[r2SCAN] A15 V3Si (Pm-3n): volume = 12.8 Å³ per atom [experiment: volume 13.15 Å³/atom (diffraction)]
[PBEsol] rutile iridium oxide, -1.2% biaxial strain in the (001) plane: volume = 10.3 Å³ per atom [experiment: unstrained IrO2 (P42/mnm): volume 10.68 Å³/atom (diffraction)]
[PET-MAD-S 1.6 (machine-learned potential)] SnSi5 (I-4m2): volume = 22.3 Å³ per atom
[TPSS] Ti3AlB (Pm-3m): volume = 15.4 Å³ per atom